Comparing methods with experiment: lattice constant a

Er3InN (Pm-3m)
- calculated, PBEsol: 4.758 Å
- lab: 4.737 Å (diffraction)
- lab: 4.736 Å (experimental value quoted from earlier work)

zinc-blende MnSe (F-43m)
- calculated, r2SCAN: 5.923 Å
- lab: 5.88 Å (β, zinc blende)

Li3TeH (Pm-3m)
- calculated, r2SCAN: 4.181 Å
- lab: 4.222 Å (cubic antiperovskite, 300 K, powder XRD)

α-KrF2 (I4/mmm)
- calculated, HSE06+D3: 4.27 Å
- lab: 4.179 Å (single crystal, 148 K, single-crystal X-ray diffraction)

O3-LiCrO2
- calculated, r2SCAN: 2.919 Å
- lab: 2.896 Å (layered)
- lab: 2.9 Å (O3)

pyrophanite (MnTiO3) (R-3)
- calculated, r2SCAN: 5.117 Å
- calculated, PBE: 5.142 Å
- calculated, PBEsol: 5.078 Å
- lab: 5.155 Å (pyrophanite, ilmenite type, 298 K, X-ray diffraction)
- lab: 5.137 Å (ilmenite, 298 K)
- lab: 5.126 Å (ilmenite)
- lab: 5.138 Å (ilmenite, powder, 300 K, hexagonal setting, joint x-ray and neutron Rietveld refinement)

BaTe2 (I4/mcm)
- calculated, PBEsol: 7.066 Å
- calculated, r2SCAN: 7.25 Å
- lab: 7.181 Å (single crystal, single-crystal X-ray diffraction)

PrPd3S4 (Pm-3n)
- calculated, PBEsol: 6.62 Å
- lab: 6.699 Å (NaPt3O4 type, powder diffraction)

RuIn3 (P42/mnm)
- calculated, r2SCAN: 7.022 Å
- calculated, LDA: 6.915 Å
- calculated, PBE: 7.085 Å
- lab: 7.003 Å (diffraction)
- lab: 6.995 Å (powder X-ray diffraction)

chalcopyrite CuInS2 (I-42d)
- calculated, HSE06: 5.551 Å
- calculated, PBEsol: 5.484 Å
- calculated, LDA: 5.427 Å
- lab: 5.523 Å

Sc2MnSe4 (Fd-3m)
- calculated, PBEsol: 10.96 Å
- calculated, PBE: 11.14 Å
- lab: 11.087 Å (cubic spinel, 20 K, neutron powder diffraction)

NaCl-type HoAs
- calculated, PBE: 5.83 Å
- lab: 5.771 Å (NaCl type)

Fe3SnC (Pm-3m)
- calculated, PBEsol: 3.782 Å
- calculated, r2SCAN: 3.794 Å
- lab: 3.85 Å (fcc ordered ternary carbide, X-ray diffraction)
- lab: 3.86 Å (perovskite)

TbOF (R-3m)
- calculated, PBEsol: 3.8 Å
- lab: 3.841 Å (rhombohedral)
- lab: 3.844 Å (rhombohedral, hexagonal axes)

scheelite-type KTcO4
- calculated, PBEsol: 5.654 Å
- calculated, PBE: 5.786 Å
- calculated, r2SCAN: 5.648 Å
- lab: 5.654 Å (scheelite, X-ray diffraction)
- lab: 5.63 Å (diffraction)
- lab: 5.647 Å

Nb (Im-3m)
- calculated, PBE0: 3.301 Å
- calculated, HSE06: 3.296 Å
- calculated, r2SCAN: 3.302 Å
- lab: 3.294 Å (bcc, 293 K, X-ray diffraction)
- lab: 3.3 Å (body-centred cubic, 300 K, X-ray diffraction)
- lab: 3.3 Å (cubic)